First-principles data

Compound & Space group & System & Theory & Remark & Average volume per atom [Å³/atom] & experiment \\
\hline
MoN (molybdenum mononitride) & P6_3/mmc, hexagonal & (0001) plane strained biaxially by -2% & PBE & - & 9.8 & unstrained MoN (P63mc): volume 10.01 Å³/atom (diffraction) \\
Ga4TeSeS2 & P3m1, trigonal & - & PET-OMAD-S+D3(BJ) (machine-learned potential) & - & 22.6 & - \\
Mn2Fe3Ni7 & Fmmm, orthorhombic & (001) plane strained biaxially by +0.5% & PBEsol & - & 10.9 & - \\
VTaSi2 & Pmmm, orthorhombic & - & PET-OMAD-S (machine-learned potential) & - & 14.1 & - \\
CoNiSi4 & P4/mmm & - & SevenNet-0 (machine-learned potential) & - & 13.1 & - \\
C15 NbCo2 & Fd-3m, cubic & - & PET-OMat-S (machine-learned potential) & - & 12.6 & volume 12.95 Å³/atom (diffraction) \\
ordered Mg0.125Cd0.875O & Pm, monoclinic & - & MACE-MPA-0 (machine-learned potential) & - & 16.4 & - \\
In7P6As & R3m, rhombohedral & (0001) plane strained biaxially by +1.6% & PET-OMat-S (machine-learned potential) & - & 27.5 & - \\
ordered AlP0.75As0.25 & Amm2, orthorhombic & (001) plane strained biaxially by +2% & PET-MAD-S 1.6 (machine-learned potential) & - & 21.5 & - \\
ordered Mo2Se0.5S0.5 & P3m1, trigonal & - & LDA & - & 15.5 & - \\
NaYbSe2 & R-3m, rhombohedral & under uniaxial strain of -1% in the [1-100] direction & PBE & - & 25.1 & unstrained NaYbSe2 (R-3m): volume 24.67 Å³/atom (298 K, diffraction) \\
Ta2Si (ditantalum silicide) & I4/mcm, tetragonal & - & MACE-MPA-0 (machine-learned potential) & - & 16.2 & - \\
Ag2Bi3 & P-3m1, trigonal & - & PBE+D3(BJ) & - & 27.1 & - \\
BaMgF4 (barium magnesium fluoride) & R-3m, rhombohedral & - & SevenNet-0 (machine-learned potential) & - & 15.3 & BaMgF4 (Cmc21): volume 14.53 Å³/atom (250 K, diffraction) \\
K4PbCSe & R3m, rhombohedral & - & PBE+D3(BJ) & - & 36.8 & - \\
GaP (gallium phosphide) & P-6m2, hexagonal & - & GFN1-xTB (tight binding) & - & 19.5 & GaP (F-43m): volume 20.24 Å³/atom (diffraction) \\
TiFe & Pm-3m & - & r2SCAN & - & 12.7 & volume 13.18 Å³/atom (diffraction) \\
TaNi2 & I4/mmm, tetragonal & pressure: 5 GPa & PBEsol & - & 12.5 & TaNi2 (I4/mmm) at ambient pressure: volume 13.11 Å³/atom (diffraction) \\
cubic germanium monosulfide & Fm-3m, cubic & pressure: 5 GPa & PET-OMAD-S (machine-learned potential) & - & 17.9 & GeS (Pnma) at ambient pressure: volume 20.48 Å³/atom (diffraction) \\
ordered W0.5Mo0.5O3 & Pm, monoclinic & - & rev-vdW-DF2 & - & 12.7 & - \\
open-framework silicon (Si24) & Cmcm, orthorhombic & pressure: 2 GPa & spline MEAM (force field) & - & 20.6 & Si (Fd-3m) at ambient pressure: volume 20.02 Å³/atom (diffraction) \\
Hg2Zn2SeSTe2 & P3m1, trigonal & under uniaxial strain of +3% in the [0001] direction & Stillinger-Weber (force field) & - & 27.7 & - \\
ordered Si0.5Ge0.5 & R-3m, rhombohedral & - & PBE & - & 22.1 & - \\
EuAu3 & Fm-3m, cubic & - & PET-OMat-S (machine-learned potential) & - & 21.9 & - \\
ordered Sn0.5Si0.5Se2 & C2, monoclinic & (010) plane strained biaxially by -3% & PET-MAD-S 1.6 (machine-learned potential) & - & 30.0 & - \\
HfCrN2 & P3m1, trigonal & - & PBEsol & not the ground state & 12.2 & - \\
Pb2ZrTiO6 (PZT 50/50) & Amm2, orthorhombic & - & PBE & - & 14.1 & - \\
NaSnN & P63mc & -1% uniaxial strain along [0001] & PET-MAD-S 1.6 (machine-learned potential) & - & 17.5 & unstrained NaSnN (P63mc): volume 17.44 Å³/atom (220 K, diffraction) \\
Li2Mn3BiO8 & R-3m, rhombohedral & - & PBE+U & - & 12.0 & - \\
LiCl (lithium chloride) & P6_3mc, hexagonal & pressure: 3 GPa & PET-MAD-S 1.6 (machine-learned potential) & - & 18.6 & LiCl (Fm-3m) at ambient pressure: volume 17.00 Å³/atom (diffraction) \\
ordered Sc0.5Al0.5N & P4/mmm, tetragonal & - & r2SCAN & - & 10.0 & - \\
YAl2 (yttrium dialuminide) & Fd-3m, cubic & (001) plane strained biaxially by -0.5% & PET-MAD-S 1.6 (machine-learned potential) & - & 20.1 & - \\